First-principles data

Task: estimate the r2SCAN result for the (11-20) face of CsRbCd2P2 (cesium rubidium cadmium phosphide) in P-3m1 (d_slab = 11.0 Å).
Answer: calculated E_gap 1.08 eV

Task: estimate the LAK result for lithium cyanamide(100) surface in I4/mmm (d_slab = 3.7 Å) (remark: doubtful: it includes the strain energy of another functional's geometry).
Answer: surface energy σ 0.46 J/m²

Q: What does PBEsol give for the (001) face of ThCrS3 (thorium chromium sulfide) in Pnma (d_slab = 8.8 Å) (remark: not the ground state)?
A: The work function φ is 4.23 eV.

Task: estimate the r2SCAN+rVV10 result for tetragonal yttrium dicarbide(001) surface in I4/mmm (d_slab = 12.3 Å).
Answer: calculated E_gap 0.00 eV
Experiment gives bulk YC2 (CaC2 type (C11a), body-centred tetragonal, I4/mmm) a band gap of 0 eV (a metal, no gap).

Q: What does PET-MAD-S 1.6 (machine-learned potential) give for Ti4C2SnPb in P2/m?
A: The cell volume per atom is 15.5 Å3/atom.

Q: What does HSE06 give for intermetallic MgTiIrPt in I-4m2?
A: The calculated E_gap is 0.00 eV.

Task: estimate the PBEsol result for Sc2InS (scandium indium sulfide) in R-3m.
Answer: DOS within ~0.4 eV of EF 0.499 states/eV per atom

Task: estimate the HSE12s result for Ni6Cu3Sn2Sb (nickel copper tin antimonide) in P-3m1.
Answer: DOS within ~0.4 eV of EF 0.339 states/eV per atom

Q: What does MS-B86bl give for TaMo3S6Se2 in P-6m2?
A: The DOS within ~0.4 eV of EF is 0.199 states/eV per atom.

Q: What does HSE06 give for the (110) surface of WMoGe2Si2 in P4/mmm (9.2 Å film)?
A: The calculated E_gap is 0.00 eV.

Q: What does r2SCAN give for the (100) surface of EuSnF7 in P21 (11.8 Å film)?
A: The maximum site-projected spin moment is 5.943 μ_B.

Task: estimate the SG4 result for a neutral Ag vacancy in intermetallic Ag3Zn3In in P6_3/m (28-atom supercell, elemental reference states) (remark: doubtful: it includes the strain energy of another functional's geometry).
Answer: formation energy 0.79 eV

Q: What does r2SCAN give for Cu2HgSnS2Se2 in C2?
A: The calculated energy gap between occupied and unoccupied states is 0.000 eV.

Task: estimate the DD-RSH-CAM result for a Ge dopant on a B site in beta-CaB2H8 in P4_2/m (site fraction 1/8).
Answer: calculated widest DOS gap near the Fermi level EF 4.068 eV, calculated energy gap between occupied and unoccupied states 3.099 eV, total spin magnetic moment of the cell 1 μ_B and maximum site-projected spin moment 0.133 μ_B

Task: estimate the HSE06 result for a neutral Ga vacancy (site 1 of 6) in Ga6P3As2Sb in Pm (24-atom cell) (remark: doubtful).
Answer: calculated widest DOS gap near the Fermi level EF 0.695 eV, total spin magnetic moment of the cell 0.250 μ_B and maximum site-projected spin moment 0.155 μ_B

Task: estimate the r2SCAN result for a neutral N-on-C antisite in Hf2ZrC2N in P-3m1 (24-atom supercell, elemental reference states).
Answer: formation energy -1.72 eV

Q: What does AM05 give for Ba substituting for Ta in ferroelectric LiTaO3 in R3c (1 in 8)?
A: The total spin magnetic moment of the cell is 3 μ_B and the maximum site-projected spin moment is 0.551 μ_B.

Q: What does r2SCAN+D3(BJ) give for the (001) face of TaIrSi (tantalum iridium silicide) in Pnma (d_slab = 3.6 Å)?
A: The work function φ is 4.23 eV.

Q: What does OFR2 give for intermetallic Ni3Pd3InSn in Pm (remark: doubtful: it includes the strain energy of another functional's geometry)?
A: The formation energy per atom is -0.25 eV per atom.

Q: What does HSE06 give for Al substituting for In (12-fold site) in BaPt4In6 in P-6m2 (1 in 18)?
A: The DOS within ~0.4 eV of EF is 0.284 states/eV per atom.

Q: What does OFR2 give for La substituting for Sc in K2ScRuO6 in Fm-3m (1 in 4) (remark: doubtful: it includes the strain energy of another functional's geometry)?
A: The ΔE_sub is 1.89 eV.

Task: estimate the LDA result for CuAg3Al4O8 in R-3m (remark: doubtful: it includes the strain energy of another functional's geometry).
Answer: alloy formation enthalpy from the R-3m parent compounds CuAlO2 and AgAlO2 9.655 meV/atom

Task: estimate the PBEsol result for intermetallic V5MnFe4(110) surface in P4/mmm (d_slab = 6.0 Å).
Answer: calculated E_gap 0.00 eV

Q: What does HSE06 give for alpha-vanadium pentoxide in Pmmn (remark: doubtful: it relaxed to a cell whose proportions differ from the given one's by over 8%)?
A: The calculated widest DOS gap near the Fermi level EF is 3.647 eV and the calculated energy gap between occupied and unoccupied states is 3.647 eV.
When V2O5 (Pmmn) is measured, the optical gap is 2.3 eV (orthorhombic layered (Pmmn), single crystal, 300 K, transmission EELS).

Q: What does LDA give for an atomically thin sheet of zirconium disulfide in R-3m (3-layer stack)?
A: The E_vac − E_CBM is 5.78 eV.

Task: estimate the PBEsol result for the (110) surface of NiAlP in F-43m (7.7 Å film).
Answer: work function φ 4.51 eV

Q: What does PET-OMat-S (machine-learned potential) give for a Ge dopant on a Zn site in copper zinc silicon selenide in Pmn2_1 (site fraction 1/4)?
A: The ΔE_sub is 1.52 eV.

Task: estimate the DD-RSH-CAM result for Zr2I2BrCl in P1.
Answer: calculated E_gap 0.88 eV

Q: What does r2SCAN give for a neutral Sb-on-Sc antisite (site 1 of 2) in a sheet of Sc2Bi2Sb2Te9 (supercell of 30 atoms) (remark: doubtful)?
A: The VBM depth below vacuum is 5.39 eV.

Q: What does r2SCAN give for a Ti dopant on a Fe site in Ac2FeN3 (actinium iron nitride) in Immm (site fraction 1/6)?
A: The lattice constant a is 3.844 Å, the b-axis lattice constant is 3.942 Å, the unit cell dimension c is 13.14 Å, the average bond length at the dopant site (4 nearest neighbors) is 2.039 Å and the volumetric strain based on volume per atom is 0.991 %.

Q: What does HSE06 give for a neutral N vacancy (site 3 of 5) in Ga2Al4N5As in Cm (24-atom cell)?
A: The DOS within ~0.4 eV of EF is 0.114 states/eV per atom.

Q: What does HSE06 give for a Ni dopant on an Al site in D0c Pt3Al (x_Ni = 25%)?
A: The DOS within ~0.4 eV of EF is 0.599 states/eV per atom, the electron spin polarization in an energy window around EF is -8.81 %, the total spin magnetic moment of the cell is 1.45 μ_B and the maximum site-projected spin moment is 1.074 μ_B.